Calculated properties

| compound | space group | system | theory | remark | result | experiment |
|---|---|---|---|---|---|---|
| As2CaHf | R-3m, rhombohedral | - | DFT-PBEsol | - | density of states within about 0.2 eV of the Fermi level 0.160 states/eV per atom; mean Fermi velocity 6.402 10⁵ m/s | - |
| WNbO4 | Cmmm | +4.5% biaxial strain in the (001) plane, other dimensions held | DFT-PBEsol | - | density of states within about 0.2 eV of the Fermi level 0.513 states/eV per atom; energy relative to the unstrained cell 86.71 meV/atom; mean in-plane stress, positive in tension 24.32 GPa | - |
| ScAlO3 | R32 | - | DFT-PBEsol | - | mean electron mass 1.80 electron masses | - |
| orthorhombic CoSb2 | - | +2% uniaxial strain parallel to [010] | DFT-PBE | - | density of states within about 0.2 eV of the Fermi level 0.316 states/eV per atom | - |
| N2TaV | P-6, hexagonal | +0.75% uniaxial strain parallel to [1-100] | DFT-PBE | - | lattice constant a 5.110 Å; lattice constant c 5.637 Å; density 10.21 g/cm³; mean distance to the nearest neighbour 2.019 Å; shortest distance from V to its first shell of neighbours 1.929 Å; longest distance from V to its first shell of neighbours 2.097 Å | - |
| O3SbTl | R-3, rhombohedral | - | DFT-HSE06 | - | calculated smallest direct gap 3.487 eV | - |
| Ba3HfO9Zr2 | Cmmm, orthorhombic | biaxial ε∥ = +3%, (001) plane | DFT-PBE | - | mean electron mass 0.49 electron masses | - |
| O6SnSr2Ti | Pmm2, orthorhombic | - | MACE-MPA-0 (machine-learned potential) | - | volume 13 Å³ per atom | - |
| BeMnSeS | Pmm2 | - | SevenNet-l3i5 (machine-learned potential) | not the ground state; without LO-TO splitting | top optical phonon 516 cm⁻¹ | - |
| Br2H8N4Zn | C2/m, monoclinic | - | PET-MAD-S 1.6 (machine-learned potential) | without LO-TO splitting | top optical phonon 3377 cm⁻¹ | - |
| ordered InP0.8As0.2 | I-4, tetragonal | - | DFT-PBE | without LO-TO splitting | top optical phonon 323 cm⁻¹ | - |
| AuNiSn8 | C222, orthorhombic | biaxial ε∥ = +1.2%, (100) plane | DFT-PBEsol | - | lattice constant a 6.352 Å; lattice constant b 11.56 Å; lattice constant c 6.505 Å; density 8.377 g/cm³; mean distance to the nearest neighbour 2.723 Å; shortest distance from Ni to its first shell of neighbours 2.696 Å | - |
| O5Ta2 | Pmm2, orthorhombic | biaxial ε∥ = -1%, (001) plane | DFT-PBE | - | calculated smallest direct gap 2.718 eV | unstrained O5Ta2 (Amm2): band gap = 4.0 eV (powder, diffuse reflectance) |
| Na6SbBi | P-6m2 | on the lattice of Na6AsBi | DFT-PBE | - | calculated band gap 0.2 eV | - |
| AlH4K | I-4m2, tetragonal | - | MACE-MPA-0 (machine-learned potential) | - | energy of formation -0.2 eV per atom | AlH4K (Pnma): formation enthalpy = -183.7 kJ/mol, or -0.3173 eV/atom (single crystal, 298 K) |
| F6LiPt | R-3, rhombohedral | biaxial ε∥ = -0.75%, (0001) plane | DFT-PBEsol | - | density of states within about 0.2 eV of the Fermi level 0.960 states/eV per atom; energy relative to the unstrained cell 0.530 meV/atom; mean in-plane stress, positive in tension -0.240 GPa | - |